Computed values

Task: estimate the GGA-PBE result for a neutral zinc-on-cadmium antisite in ZnCdC2O6 [R-3] (40-atom cell).
Answer: avg. 1NN radial relaxation around the defect (+ outward, − inward) -0.132 angstrom and maximum host-atom displacement Δr_max 0.144 angstrom

Q: What does GGA-PBEsol give for the (100) surface of Ti2Pt2AlAs [Pmn21] (7.7 Å film)?
A: The electronic DOS in a window of about ±0.2 eV centered on the Fermi energy is 0.873 states/eV per atom.

Q: What does GGA-PBEsol give for BeCu3O4 [P3m1]?
A: The electronic DOS in a window of about ±0.4 eV centered on the Fermi energy is 0.778 states/eV per atom and the near-E_F spin polarization is -2.35 %.

Task: estimate the GGA-PBEsol result for the (1 1 1) antifluorite Mg2Sn surface (3.9 Å film).
Answer: calculated min. direct gap 0.809 eV
Measurements on bulk Mg2Sn (Fm-3m) find a smallest direct gap of 1.2 eV.

Task: estimate the GGA-PBEsol result for carbon at the nitrogen position (site 3 of 3) in Y2ScIn3N6 [C2] (16.7% C) (remark: doubtful: the moment doesn't fit the electron count, so bands are partly filled on this k-mesh).
Answer: total spin magnetic moment of the cell 0.888 Bohr magnetons and largest local spin magnetic moment μ_spin 0.236 Bohr magnetons

Q: What does GGA-PBEsol give for silicon at the germanium position in VGe3 [Pm-3n] (16.7% Si)?
A: The lattice constant a is 4.972 angstrom, the average distance from the dopant site to its 14 nearest neighbors is 2.887 angstrom and the relative change in volume per atom is -2.780 %.

Q: What does rev-vdW-DF2 give for a free-standing 2D crystal of CoPAs2Cl2 [C2] (1 layer)?
A: The largest local spin magnetic moment μ_spin is 1.490 Bohr magnetons.

Q: What does GGA-PBEsol give for ordered Sc0.8Al0.2N [C2/m] (remark: doubtful: it includes the strain energy of another functional's geometry)?
A: The E_f is -1.88 eV per atom.

Q: What does GGA-PBEsol give for nickel at the scandium position in CsCl-type ScAl (1 in 16)?
A: The lattice constant a is 3.323 angstrom, the average distance from the dopant site to its 8 nearest neighbors is 2.629 angstrom and the relative change in volume per atom is -1.882 %.

Task: estimate the PBE+D3 result for a neutral zinc-on-sulfur antisite in ordered Cd0.5Zn0.5S [P-4m2] (32-atom cell, from the pure elements) (remark: doubtful: it includes the strain energy of another functional's geometry).
Answer: ΔE_f 4.11 eV

Task: estimate the GGA-PBE result for cobalt at the chromium position in Sr3CrN3 [P6_3/m] (1 in 4).
Answer: lattice constant a 7.761 angstrom, c-axis length 5.271 angstrom, average distance from the dopant site to its 3 nearest neighbors 1.773 angstrom and relative change in volume per atom -1.314 %

Task: estimate the LDA result for MnP [Pnma].
Answer: magnetic moment per atom 0.66 Bohr magnetons per atom
As measured, it has a saturation moment per atom of 0.65 μB (single crystal, 0 K).

Task: estimate the GGA-PBEsol result for the (0 0 1) HfTa2Si6 surface [C222] (19.9 Å film).
Answer: electronic DOS in a window of about ±0.2 eV centered on the Fermi energy 0.418 states/eV per atom

Task: estimate the SevenNet-0 (machine-learned potential) result for rock-salt SnAs [Fm-3m].
Answer: E_f -0.09 eV per atom

Task: estimate the rSCAN result for TiMoN2 [P-6m2].
Answer: electronic DOS in a window of about ±0.4 eV centered on the Fermi energy 0.301 states/eV per atom

Q: What does r²SCAN give for a neutral Cu interstitial in Ga2AlN3 [Cm] (36-atom cell, from the pure elements)?
A: The ΔE_f is 6.60 eV.

Q: What does r²SCAN give for Ni2AlAs [Pmn2_1] (under -0.8% of biaxial strain in the (001) plane (on the ordered crystal's own axes))?
A: The electronic DOS in a window of about ±0.4 eV centered on the Fermi energy is 0.331 states/eV per atom.

Q: What does PBE+D3(BJ) give for VSnS4 [C2/m]?
A: The magnetic moment per atom is 0.12 Bohr magnetons per atom.

Q: What does r²SCAN give for the (100) surface of Zn5S4Se [Imm2] (3.8 Å film)?
A: The E_vac − E_CBM is 3.01 eV.

Q: What does r²SCAN give for germanium at the indium position in HgInGaTe4 [I-4] (1 in 5) (remark: doubtful)?
A: The energy of substitution is 1.59 eV.

Q: What does rev-vdW-DF2 give for GeBiSbTe4 [Pm]?
A: The E_f is -0.14 eV per atom.

Q: What does GGA-PBEsol give for the (1 1 0) Heusler MnNi2Sb surface (4.2 Å film)?
A: The magnetic moment per atom is 1.20 Bohr magnetons per atom.

Task: estimate the GGA-PBEsol result for Hf3InN4 [Pm-3m].
Answer: lattice constant a 4.547 angstrom

Q: What does GGA-PBEsol give for a neutral vacancy on the silicon sublattice (site 2 of 2) in ordered Ge0.25Si0.75O2 [P-4] (24-atom cell)?
A: The calculated largest spacing between adjacent energy levels near the Fermi level is 3.572 eV and the calculated highest occupied to lowest unoccupied eigenvalue gap is 0.210 eV.

Task: estimate the HSE06@PBE result for the (1 1 0) anatase-type ZrO2 surface (4.2 Å film).
Answer: E_vac − E_CBM 1.79 eV
Experimentally, ZrO2 (phase not stated) has an electron affinity of 2.5 eV.

Task: estimate the GGA-PBEsol result for chlorine at the nitrogen position (site 1 of 7) in Hf7ZrCN7 [P1] (1 in 14).
Answer: electronic DOS in a window of about ±0.4 eV centered on the Fermi energy 0.251 states/eV per atom

Task: estimate the GGA-PBEsol result for ordered PbS0.5Se0.5 [R-3m].
Answer: calculated min. direct gap 0.400 eV
When PbS0.5Se0.5 (alloy, Fm-3m) is measured, the band gap is 0.33 eV (300 K).

Task: estimate the SCC-DFTB+LJ (tight binding) result for the neutral carbon self-interstitial in graphite (C) [P6_3/mmc] (48-atom cell).
Answer: total spin magnetic moment of the cell 0.000 Bohr magnetons and largest local spin magnetic moment μ_spin 0.000 Bohr magnetons

Task: estimate the LDA result for Hf3Nb2Ga3 [P6_3/mcm].
Answer: lattice constant a 7.777 angstrom and c-axis length 5.342 angstrom
As measured, it has a = 7.879, c = 5.447 Å (diffraction).

Task: estimate the GGA-PBE result for K5AuSb2 [R-3m].
Answer: C33 42.70 GPa and C44 2.42 GPa

Q: What does GGA-PBE give for the (0001) surface of Pt2Si3 [P63/mmc] (18.0 Å film)?
A: The electron work function is 4.29 eV.

Q: What does PW91 give for K4ZnPAs [R3m]?
A: The average electron effective mass is 0.25 m₀.